DFT (LDA) predicts that CaF2-type NiSi2 (+3% biaxial strain parallel to (001)) has a volume of 12.9 Å³/atom. In experiments on unstrained NiSi2 (Fm-3m), the volume is 13.17 Å³/atom (diffraction).

AM05 predicts that ordered SiTe0.5S1.5 in C2 has a volume of 25.8 Å³/atom.

PET-OMat-S (machine-learned potential) gives Cu6GaBi in Pmm2 a volume of 14.5 Å³/atom.

DFT (PBE) gives rhombohedral LaGaO3 in R-3c (R3c starting geometry) a volume of 12.2 Å³/atom. When it is measured, the volume is 11.91 Å³/atom (diffraction).

DFT (PBEsol) gives ordered W0.5Mo0.5 in R3 (-1.2% biaxial strain parallel to (10-10)) a volume of 15.6 Å³/atom.

PET-OMAD-S+D3(BJ) (machine-learned potential) gives Li2NbBiO6 in R-3 (+1.5% uniaxial strain parallel to [0001]) a volume of 11.0 Å³/atom.

PET-MAD-S 1.6 (machine-learned potential) predicts that NaYF4 in R-3m has a volume of 13.8 Å³/atom.

MACE-MPA-0 (machine-learned potential) gives Ge3Si2C in Imm2 (P = 15 GPa) (remark: doubtful: it relaxed to a cell whose proportions differ from the given one's by over 8%) a volume of 15.9 Å³/atom.

PET-OMat-S (machine-learned potential) predicts that Sn2PbSi5 in Cmm2 (-1% biaxial strain parallel to (001)) has a volume of 26.0 Å³/atom.

DFT (PBEsol) predicts that Ag2AuSn in F-43m has a volume of 18.4 Å³/atom.

DFT (PBE) gives InGa2AlP4 in Pm (-2% uniaxial strain along [001]) a volume of 21.9 Å³/atom.

GFN1-xTB (tight binding) gives ordered Ge0.5Si2.5N4 in R-3m (-1.5% biaxial strain parallel to (0001)) a volume of 9.0 Å³/atom.